DFT results

DFT (LDA) run on orthorhombic ordered PbS₀.₂₅Se₀.₃₇₅Te₀.₃₇₅ (space group Pmm2) finished: wavenumber of the lowest-lying optical phonon at the Brillouin zone centre (negative if imaginary) = -54.01 1/cm
rev-vdW-DF2 run on monoclinic ordered SnS₀.₁₂₅Se₀.₅Te₀.₃₇₅ (space group Pm) finished: hole effective mass (harmonic mean over directions) = 0.317 m₀
DFT-PBEsol run on WO3 (space group P4/nmm) finished: incompressibility = 187 GPa [observed: WO3 (P21/c): bulk modulus = 27 GPa]
PET-MAD-S 1.6+D3(BJ) (machine-learned potential) run on rhombohedral ordered AlSe₀.₅S₀.₅ (space group R3m) finished: E_f = -0.9 eV per atom
revTPSS run on tetragonal TiCrN₂ (titanium chromium nitride) (space group P4/mmm), lattice parameters set to TiMoN₂ values finished: near-Fermi-level density of states (DOS, window half-width ≈ 0.2 eV) = 0.350 states/eV per atom, average v_F = 5.404 10⁵ m/s, spin polarisation in the vicinity of the Fermi level = -16.96 %, maximum local spin moment = 2.566 μ_B
Stillinger-Weber (force field) run on orthorhombic ordered ZnS₀.₂₅Se₀.₅Te₀.₂₅ (space group Ama2) finished: polycrystalline shear modulus in the Voigt-Reuss-Hill approximation = 33.11 GPa, VRH Young's modulus = 86.65 GPa, highest Γ-point phonon frequency of the simulation cell = 421.4 1/cm, energy relative to the I-4 ordering = 2.758 meV atom⁻¹
EAM (force field) run on FeCoNi2 (space group R-3m), -1.5% biaxial strain in the (0001) plane finished: atomic volume = 11 Å³/atom
DFT-PBEsol run on TiWC (space group P3m1), at 2.5 GPa finished: wavenumber of the lowest-lying optical phonon at the Brillouin zone centre (negative if imaginary) = 188.4 1/cm
DFT-PBEsol run on orthorhombic TaVO₄ (tantalum vanadium oxide) (space group Cmmm) finished: atomic volume = 11 Å³/atom
DFT-PBEsol run on trigonal ordered Hf₁.₅Ti₀.₅AlC (space group P3m1) finished: E_f = -0.7 eV per atom
r2SCAN+D3(BJ) run on SnSe2 (space group Ibam), +1.5% uniaxial strain along [100], other dimensions held finished: avg. NN distance r_NN = 2.553 Å, shortest Se–neighbor distance in the first coordination shell = 2.553 Å, first-shell Se bond distance (max.) = 2.553 Å
DFT-PBE run on orthorhombic CaTi₂O₄ (calcium titanium oxide) (space group Cmcm), uniaxially strained by +1.6% along [010], zero transverse strain finished: avg. NN distance r_NN = 2.068 Å, shortest Ti–neighbor distance in the first coordination shell = 1.979 Å, first-shell Ti bond distance (max.) = 2.136 Å
DFT-HSE06 run on trigonal lanthanum yttrium sulfide (LaYS₃) (space group P3m1), +1.2% [0001] uniaxial strain finished: calculated energy gap = 3.0 eV [observed: unstrained LaYS3 (P21/m): band gap = 2.0 eV (at an unstated temperature)]
DFT-PBE run on HfZr2TiO8 (space group Cm) finished: length of lattice vector a = 11.20 Å, unit-cell edge length b = 3.978 Å, lattice constant c = 7.924 Å, volumetric mass density = 5.397 g/cm^3, avg. NN distance r_NN = 2.020 Å, conventional unit-cell parameter β = 110.7 °
MEAM (force field) run on Fe4CoNi (space group Amm2), +0.75% shear strain between [010] and [100] finished: strain energy E_s = 0.269 meV atom⁻¹, shearing stress = 0.989 GPa
DFT (LDA) run on trigonal TiAlN₂ (titanium aluminum nitride) (space group P3m1) (remark: doubtful: it includes the strain energy of another functional's geometry) finished: E_f = -1.6 eV per atom